DFT results

crystal  space group  system  theory  remark  result  lab value
Y2Sc3Ni3  P21/c, no. 14  -  r2SCAN  -  theoretical band gap 0.00 eV  -
MnF3  P212121, no. 19  transition: Curie  HSE06 fit to orders  -  mean-field Curie temperature by the fit to orders in HSE06 24 K; Curie-Weiss temperature by the fit to orders in HSE06 24 K; magnon bandwidth by the fit to orders in HSE06 6 meV; spin-wave stiffness by the fit to orders in HSE06 4 meV Å²  MnF3 (C2/c): Curie-Weiss temperature = 8 K (Curie-Weiss fit above about 50 K, magnetic susceptibility)
Ag2MnSe3S  Pmn21, no. 31  -  r2SCAN+rVV10  -  density 5.64 g/cm³; energy above competing phases 82 meV/atom; cohesive energy 3.30 eV/atom; states at Fermi level 0.43 per eV per atom  -
BaSrCu2S3  Pnma, no. 62  -  the learned potential PET-MAD, at its own relaxed structure and not DFT's  -  volume in a learned potential, at its own relaxed structure 22.77 Å³ per atom; formation energy in a learned potential, at its own relaxed structures -1.422 eV per atom; energy above rivals in a learned potential, at its own relaxed structures 101 meV per atom  -
B6C  R-3m  -  r2SCAN  -  density 2.54 g/cm³; energy above competing phases 114 meV/atom; cohesive energy 6.38 eV/atom; states at Fermi level 0.11 per eV per atom  -
AlMo2(BO3)3  P-3c1, no. 165  -  HSE06  -  volume 9.2 Å³ per atom  -
FeIn2Se3S  P41, no. 76  -  r2SCAN+rVV10  -  density 5.55 g/cm³; energy above competing phases 34 meV/atom; cohesive energy 3.66 eV/atom  -
Nb5N2  R-3m, no. 166  -  r2SCAN  -  magnetic moment 0.00 μB per atom  -
LaAl4Si3  P-1  -  r2SCAN  -  volume 20.9 Å³ per atom  -
Si2B11P  Cm  (20-1) surface  r2SCAN  may be polar  surface energy 2.85 J/m²  -
Mg2Sc2Te5  R3m, no. 160  -  r2SCAN+rVV10  -  formation energy -1.23 eV per atom  -
CoBeB  P21/m  -  r2SCAN  -  magnetic moment 0.00 μB per atom  -
TaCo3CuAs4  R3m, no. 160  -  r2SCAN+rVV10  -  density 9.09 g/cm³; energy above competing phases 172 meV/atom; cohesive energy 4.55 eV/atom; states at Fermi level 0.17 per eV per atom  -
Cu2RuO5  P2/m, no. 10  -  r2SCAN  -  density 6.26 g/cm³; energy above competing phases 37 meV/atom; cohesive energy 4.36 eV/atom; states at Fermi level 0.23 per eV per atom  -
SrRu2As2  I4/mmm, no. 139  -  HSE06  -  theoretical band gap 0.00 eV  band gap = 0 eV (a metal, no gap)
NaMn3AlO8  R-3m, no. 166  -  HSE06  -  largest atomic moment 2.70 μB; magnetisation 0.00 T; lead of parallel spins over the best other order -1 meV per magnetic atom  -